Simulation summary

Sr2FeO3Cl [P4/nmm]
functional: rev-vdW-DF2
mean density of states in a window of roughly ±0.4 eV centred on E_F: 0.404 states/eV per atom
spin polarisation of the electronic states near the Fermi level: -73.56 %
largest local magnetic moment (spin contribution): 3.418 μ_B
expt.: ordered moment 3.93 μB (for Fe, at 4 K, by neutron diffraction, on a powder)

Au2SnSb2 [R-3m], +3% (0001) biaxial strain, out-of-plane dimension fixed
functional: LDA
mean density of states in a window of roughly ±0.2 eV centred on E_F: 0.518 states/eV per atom
total energy per atom referenced to zero strain: 23.44 meV per atom
direction-averaged in-plane stress σ_ip (positive for tension): 5.027 GPa